First-principles data

DFT-PBEsol run on scandium niobium oxide ScNbO4 in Pc, No. 7 finished: theoretical electronic band gap = 2.7 eV; vs measured: ScNbO4 (P2/c): optical gap = 4.8 eV (from a fit with excitons, not a Tauc plot, at room temperature, by diffuse reflectance, on a powder)
PBE+D3 run on GeSi2O6 in C2, No. 5 finished: theoretical electronic band gap = 4.6 eV
PBE0@PBE run on W2S3Te in Pmn21 finished: theoretical electronic band gap = 1.8 eV
DFT-PBE run on BaSc2B2O7 in R32, No. 155 finished: theoretical electronic band gap = 4.2 eV
PW91 run on copper antimonide Cu2Sb, thin film exposing the (001) face, ~12 Å thick, outermost Sb replaced by As finished: theoretical electronic band gap = 0.0 eV
WC run on B4 MgO finished: theoretical electronic band gap = 3.4 eV; vs measured: MgO (rocksalt, Fm-3m): band gap = 7.5 eV (approximate value)
WC run on (11-20)-oriented CuPt-ordered GaP0.5As0.5 surface, 4.0 Å thick finished: theoretical electronic band gap = 1.8 eV; vs measured: bulk GaP0.5As0.5 (alloy, F-43m): band gap = 2.0 eV (300 K)
DFT (LDA) run on (11-20)-oriented ordered Ga0.6In0.4Sb surface in R3m, No. 160, 8.9 Å thick finished: theoretical electronic band gap = 0.6 eV; vs measured: bulk Ga0.6In0.4Sb (alloy, F-43m): band gap = 0.4 eV (polycrystal, 300 K, electrical and optical)
HSE06@PBE run on CdSnO3, (0001) film, about 15 Å thick (on the ordered crystal's own axes), with Zn for the outermost Cd finished: theoretical electronic band gap = 3.2 eV
HSE06@PBE run on zinc oxide ZnO, (10-10) slab, 5.7 Å thick finished: theoretical electronic band gap = 3.0 eV; vs measured: bulk ZnO (wurtzite, P63mc): band gap = 3.4 eV (300 K)
DFT-HSE06 run on Ba3Sr3Pb2SO in I-42m, No. 121 finished: theoretical electronic band gap = 0.0 eV
HSEsol run on TiAsI in P3m1, No. 156, two-dimensional (2D) nanosheet, 2 layers thick finished: theoretical electronic band gap = 0.7 eV
optB86b-vdW run on ZrGeO4 in I-4m2 finished: theoretical electronic band gap = 2.8 eV
PBEsol+D3(BJ) run on (001)-oriented tetragonal Cu2S surface, 7.8 Å thick finished: theoretical electronic band gap = 1.0 eV; vs measured: bulk Cu2S (phase not stated): band gap = 1.2 eV (0 K)
DFT-PBE run on (110)-oriented Sc2CN surface in P4/mmm, No. 123, 9.2 Å thick finished: theoretical electronic band gap = 0.0 eV
PW91 run on (11-20)-oriented trigonal Ti2C surface in R-3m, No. 166, 7.7 Å thick finished: theoretical electronic band gap = 0.0 eV
HSEsol run on Ca3SiO in Imma finished: theoretical electronic band gap = 0.6 eV; vs measured: band gap = 0.87 eV (powder, diffuse reflectance)
DFT (LDA) run on Y2GeI2 in R-3m, No. 166, two-dimensional (2D) nanosheet, 3 layers thick (remark: doubtful: the gap is so narrow that the bands may be crossed or inverted) finished: theoretical electronic band gap = 0.0 eV
HSE06@PBE run on hexagonal MoTe2, two-dimensional (2D) nanosheet, 1L nanosheet finished: theoretical electronic band gap = 1.7 eV; vs measured: MoTe2 (P63/mmc): optical gap = 1.1 eV (monolayer, direct)
optB88-vdW run on ordered Zr0.5Ti0.5Si2 in F222, No. 22 finished: theoretical electronic band gap = 0.0 eV
HSE06@PBE run on BaTeO3 in P21/m, (001) surface, 6.8 Å film finished: theoretical electronic band gap = 5.0 eV; vs measured: bulk BaTeO3 (P21/m): band gap = 3.7 eV (powder, diffuse reflectance)
PBE0@PBE run on ZrSiC2 in R3m, (11-20) surface, 9.9 Å film finished: theoretical electronic band gap = 2.1 eV
PBE+D3(BJ) run on PtSTe in P63mc, No. 186 finished: theoretical electronic band gap = 0.0 eV
PBE0+D3(BJ) run on (10-10)-oriented wurtzite InAs surface in P63mc, No. 186, 14.9 Å thick finished: theoretical electronic band gap = 1.7 eV; vs measured: InAs (wurtzite, P63mc): band gap = 0.48 eV (nanostructure, 10 K, polarized photocurrent spectroscopy)
DFT-HSE06 run on Ge2ScGaTe5 in P3m1 finished: theoretical electronic band gap = 0.0 eV
HSE03 run on AgLiCl2 in R-3m, (10-10) surface, 5.4 Å film finished: theoretical electronic band gap = 3.6 eV
PBE0 run on cubic perovskite BaZrO3 finished: theoretical electronic band gap = 5.4 eV; vs measured: band gap = 5.3 eV (cubic perovskite)
DFT-HSE06 run on Ge4S2TeSe in Pm, No. 6 finished: theoretical electronic band gap = 1.2 eV
DFT-HSE06 run on rutile TiO2 in P42/mnm finished: theoretical electronic band gap = 3.5 eV; vs measured: band gap = 3.05 eV (rutile)
revPBE run on CdZnS2 in P-4m2 finished: theoretical electronic band gap = 1.6 eV
DFT-r2SCAN run on iridium palladium silicide IrPdSi2 in Pmn21, No. 31, (100) slab, 3.5 Å thick finished: theoretical electronic band gap = 0.0 eV
DFT-PBEsol run on nickel silicide NiSi2 in P-3m1, No. 164, (11-20) slab, 7.1 Å thick finished: theoretical electronic band gap = 0.0 eV